{"compound": "tetragonal Pb1 Se2", "space_group": "I4/mcm, No. 140", "system": "-0.75% isotropic strain within the (001) plane", "method": "DFT (LDA)", "lowest optical phonon at the zone centre (negative if imaginary) [cm⁻¹]": -50.94}
{"compound": "rock-salt MgTe", "system": "external pressure of 0.5 GPa", "method": "GAM", "volume [Å³ per atom]": 27.4, "experiment": "MgTe (P63mc) at ambient pressure: volume 32.42 Å³/atom (diffraction)"}
{"compound": "RbScGeCl6", "space_group": "P312", "method": "GAM", "volume [Å³ per atom]": 32.0}
{"compound": "tetragonal N4 Nb2 Ta1 Zr1", "space_group": "P4mm, No. 99", "method": "DFT (r2SCAN)", "computed band gap [eV]": 0.00}
{"compound": "hexagonal Cu1 Ge1 Sr1", "space_group": "P6₃/mmc, No. 194", "system": "+1.6% isotropic strain within the (112̄0) plane", "method": "hybrid DFT (HSE06)", "computed band gap [eV]": 0.00}
{"compound": "AlGaSe5", "space_group": "I-4", "method": "TM", "remark": "doubtful", "mean electron effective mass [electron masses]": 0.76}
{"compound": "trigonal Ba1 O6 P1 Pd1", "space_group": "P312, No. 149", "method": "rMS-RPBEl", "formation energy [eV per atom]": -1.50}
{"compound": "rhombohedral Cd2 Hg2 S5 Zn1", "space_group": "R3m, No. 160", "system": "ε_biax = +1.5% in the (0001) plane, all other strains zero", "method": "DD-RSH-CAM", "computed band gap [eV]": 1.40}
{"compound": "hexagonal Cu3 P1", "space_group": "P6₃/mmc, No. 194", "method": "DFT (LDA)", "density of states within about 0.2 eV of the Fermi level [states/eV per atom]": 0.078}
{"compound": "monoclinic Al1 As4 Ga2 In1", "space_group": "Cm, No. 8", "method": "optB88-vdW", "volume [Å³ per atom]": 25.3}
{"compound": "tetragonal Al1 Ga1 Na2 O4", "space_group": "I4̄, No. 82", "method": "DFT (r2SCAN)", "mean electron effective mass [electron masses]": 0.40}
{"compound": "rhombohedral Al3 As3 Ga2 P2", "space_group": "R3m, No. 160", "method": "DFT-PBEsol", "lowest optical phonon at the zone centre (negative if imaginary) [cm⁻¹]": 50.85, "mean lattice thermal conductivity at 300 K [W/(m K)]": 31.45, "lattice thermal conductivity across the c axis at 300 K [W/(m K)]": 37.18, "mean lattice thermal conductivity at 300 K with a single isotope of each element [W/(m K)]": 31.85}